We ran PBE+D3 on Ge substituting for In in In2GaAl3N6 (space group P31m) (1 in 6) and found that its theoretical widest gap near the Fermi level is 1.550 eV and its theoretical gap between filled and empty levels is 0.000 eV. When Sr2PH (space group P3m1, #156) is calculated with PBE, the theoretical widest gap near the Fermi level is 1.595 eV and the theoretical gap between filled and empty levels is 1.595 eV. We ran r2SCAN+rVV10 on Li2TaNbO6 (space group R3, #146) and found that its theoretical widest gap near the Fermi level is 4.013 eV and its theoretical gap between filled and empty levels is 4.013 eV. When an In-on-Si substitution (site 2 of 2) in Ge3Si3N8 (space group C2, #5) (1 in 6) is calculated with HSE06+D3(BJ), the theoretical widest gap near the Fermi level is 2.554 eV, the theoretical gap between filled and empty levels is 1.145 eV, the net spin moment of the cell is 1 μB and the largest spin moment on one atom is 0.500 μB. When a two-dimensional crystal of WMoS4 (under +1% of biaxial strain in its plane) is calculated with rSCAN, the theoretical widest gap near the Fermi level is 1.755 eV and the theoretical gap between filled and empty levels is 1.755 eV. As measured, undoped La2Ti2O7 (P21) has an optical gap of 4.0 eV. When an Y-on-La substitution (7-fold site) in La2Ti2O7 (space group Cmc2_1, #36) (1 in 8) is calculated with PBE0+D3(BJ), the theoretical widest gap near the Fermi level is 5.334 eV and the theoretical gap between filled and empty levels is 5.334 eV. We ran PBE on SnSiO4 (space group P-421m) and found that its theoretical widest gap near the Fermi level is 1.835 eV and its theoretical gap between filled and empty levels is 1.835 eV. In experiments on undoped MoTe2 (2H, P63/mmc), the band gap is 1.0 eV (indirect, bulk). When a neutral Te vacancy defect in hexagonal MoTe2 (under -2% of biaxial strain in the (0001) plane, 24-atom cell) is calculated with HSE06@PBE, the theoretical widest gap near the Fermi level is 0.675 eV and the theoretical gap between filled and empty levels is 0.675 eV. As measured, Ga4PAs3 (alloy, F-43m) has a band gap of 1.72 eV (film, photoluminescence). We ran PBE on Ga4PAs3 (space group R3m, #160) (under -0.5% of biaxial strain in the (0001) plane ({111} on the underlying cubic axes)) and found that its theoretical widest gap near the Fermi level is 0.460 eV and its theoretical gap between filled and empty levels is 0.460 eV. In the lab, In0.5Al0.5P (zincblende random alloy, F-43m) shows a smallest direct gap of 2.6 eV (film, low-temperature optical absorption). We ran PBE on neutral antisite Al on the In sublattice in InAlP2 (space group Pmc2_1, #26) (32-atom cell) and found that its theoretical widest gap near the Fermi level is 1.563 eV and its theoretical gap between filled and empty levels is 1.563 eV. We ran LDA on a neutral O vacancy defect (next to 3 Si and 1 Zn) in ZnSiO3 (space group C2/m, #12) (30-atom cell) and found that its theoretical widest gap near the Fermi level is 2.406 eV and its theoretical gap between filled and empty levels is 2.406 eV. As measured, Hf3N4 (I-43d) has a band gap of 1.8 eV (cubic Th3P4 type, nearly direct; spectroscopy combined with theory, soft X-ray spectroscopy). We ran r2SCAN+rVV10 on Th3P4-type Hf3N4 and found that its theoretical widest gap near the Fermi level is 1.345 eV and its theoretical gap between filled and empty levels is 1.345 eV. As measured, ScNbO4 (monoclinic wolframite-type, P2/c) has a band gap of 4.8 eV (powder, UV-vis diffuse reflectance). We ran r²SCAN on ScNbO4 (space group P2_1, #4) and found that its theoretical widest gap near the Fermi level is 3.306 eV and its theoretical gap between filled and empty levels is 3.306 eV. We ran r²SCAN on an Au-on-Pt substitution in Cs2PtC2 (space group P-3m1, #164) (1 in 6) and found that its theoretical widest gap near the Fermi level is 1.145 eV and its theoretical gap between filled and empty levels is 0.000 eV. When a vanadium-on-W substitution in a sheet of WSe2 (1 in 12) is calculated with GFN1-xTB (tight binding), the theoretical widest gap near the Fermi level is 1.014 eV and the theoretical gap between filled and empty levels is 0.000 eV. We ran HSE06@PBE on GaAl2BN4 (space group Aem2, #39) and found that its theoretical widest gap near the Fermi level is 4.248 eV and its theoretical gap between filled and empty levels is 4.248 eV. We ran PBEsol on Zn substituting for Cd (site 4 of 5) in MgCd5Te6 (space group P3m1) (1 in 15) and found that its theoretical widest gap near the Fermi level is 0.880 eV and its theoretical gap between filled and empty levels is 0.880 eV. In experiments on GaAlO3 (alloy, R-3c), the band gap is 6.45 eV (film, XPS energy-loss onset). We ran LAK on GaAlO3 (space group R-3) and found that its theoretical widest gap near the Fermi level is 5.187 eV and its theoretical gap between filled and empty levels is 5.187 eV. When Ge2Si (space group I-4m2, #119) is calculated with PBE, the theoretical widest gap near the Fermi level is 0.504 eV and the theoretical gap between filled and empty levels is 0.504 eV. We ran HSE06 on a neutral O vacancy defect (site 6 of 6) in Pb3ZrTi2O9 (space group Pmm2, #25) (30-atom cell) and found that its theoretical widest gap near the Fermi level is 2.285 eV and its theoretical gap between filled and empty levels is 1.228 eV. When a P-on-Se substitution in pyrite-type CdSe2 (space group Pa-3, #205) (1 in 16) is calculated with PW91, the theoretical widest gap near the Fermi level is 0.575 eV and the theoretical gap between filled and empty levels is 0.000 eV. When Cd2ZnS3 (space group P3m1, #156) is calculated with rev-vdW-DF2, the theoretical widest gap near the Fermi level is 1.042 eV and the theoretical gap between filled and empty levels is 1.042 eV. When undoped BiSeI (SbSI type, Pnma) is measured, the band gap is 1.32 eV. We ran HSE06 on a Sb-on-Bi substitution in BiSeI (space group Pnma, #62) (1 in 8) and found that its theoretical widest gap near the Fermi level is 2.140 eV and its theoretical gap between filled and empty levels is 2.140 eV. When SnSi5Ge6 (space group Pm, #6) is calculated with r²SCAN, the theoretical widest gap near the Fermi level is 0.539 eV and the theoretical gap between filled and empty levels is 0.539 eV. When a neutral Zn vacancy defect in Zn4Te3S (space group P-43m, #215) (32-atom cell) is calculated with PBE (remark: doubtful: the moment doesn't fit the electron count, so bands are partly filled on this k-mesh), the theoretical widest gap near the Fermi level is 1.404 eV and the theoretical gap between filled and empty levels is 0.000 eV. Measurements on WMoS2Se2 (alloy, P63/mmc) find an optical gap of 1.74 eV (nanostructure, UV-Vis absorbance). We ran PBE+D3(BJ) on WMoS2Se2 (space group R3m, #160) and found that its theoretical widest gap near the Fermi level is 0.610 eV and its theoretical gap between filled and empty levels is 0.610 eV. We ran PBE on a neutral Ge vacancy defect in GeSi2C3 (space group P3m1, #156) (24-atom cell) (remark: doubtful) and found that its theoretical widest gap near the Fermi level is 0.369 eV. We ran PBEsol on Mg3ZnSe4 (space group R-3m, #166) and found that its theoretical widest gap near the Fermi level is 0.830 eV and its theoretical gap between filled and empty levels is 0.830 eV. When LiMgAs (space group F-43m, #216) is calculated with r²SCAN, the theoretical widest gap near the Fermi level is 1.752 eV and the theoretical gap between filled and empty levels is 1.752 eV. When MgZnO2 (alloy, P63mc) is measured, the band gap is 4.5 eV (film). We ran HSE06 on N substituting for O (site 1 of 8) in MgZnO2 (space group P3m1) (12.5% N) and found that its theoretical widest gap near the Fermi level is 1.459 eV and its theoretical gap between filled and empty levels is 0.000 eV. When a B-on-Si substitution (site 2 of 2) in HfZrSi2O8 (space group I-4m2, #119) (1 in 8) is calculated with LDA, the theoretical widest gap near the Fermi level is 4.154 eV and the theoretical gap between filled and empty levels is 0.159 eV. We ran PBE on a Se-on-P substitution (site 1 of 5) in Ga6P5As (space group P3m1, #156) (1 in 15) and found that its theoretical widest gap near the Fermi level is 0.987 eV and its theoretical gap between filled and empty levels is 0.000 eV.